formula	symmetry	functional	cell volume per atom [Å³ per atom]	observed
CaPb2Bi2	R-3m	DFT-r2SCAN	35.1	-
cubic Ag4SCl2	No. 227	r²SCAN+rVV10	23.1	-
orthorhombic SrCaZnBi2	No. 36	r²SCAN+rVV10	30.8	-
monoclinic Na3Ga3Te2O12	No. 3	DFT-r2SCAN	12.8	-
rhombohedral Sc7Hg4B12	No. 166	DFT-r2SCAN	12.8	-
Ca7Mg16GeF48	P1	r²SCAN0	12.9	-
Mo2SbS2	P21/m	DFT-r2SCAN	19.2	volume = 18.68 Å³/atom (diffraction)
CsSc4GeS4	R-3m	DFT-r2SCAN	21.6	-
tetragonal Ce4O5	No. 87	DFT-r2SCAN	17.3	-
BiZn6IO12	R-3	r²SCAN+rVV10	11.4	-
orthorhombic CdCoS2	No. 33	r²SCAN+rVV10	21.2	-
tetragonal BeB2C2	No. 122	DFT-r2SCAN	6.2	-
orthorhombic ThCu2As2	No. 62	r²SCAN+rVV10	18.5	-
hexagonal TiSi5N8	No. 174	DFT-r2SCAN	10.7	-
triclinic Sr4Ca2Pb2Mg3NiW4O24	No. 2	DFT-r2SCAN	12.2	-
monoclinic GdCuCd7Zn7Te8Se8	No. 8	r²SCAN+rVV10	28.1	-
monoclinic Pd3AsS5	No. 14	DFT-r2SCAN	21.8	-
orthorhombic LaSn2Se2I3	No. 63	DFT-r2SCAN	35.2	-
alpha-Y2Si2O7	-	DFT-r2SCAN	11.9	volume = 11.89 Å³/atom (diffraction)
CsPd15S2	P-3	DFT-r2SCAN	18.4	-
orthorhombic La4Zn3O9	No. 62	DFT-r2SCAN	13.9	-
monoclinic Ta35MoN18	No. 8	DFT-r2SCAN	13.2	-
Ti3HBr5	Cm	rev-vdW-DF2	21.3	-
B5As4P	R3m	HSE06+D3	12.8	-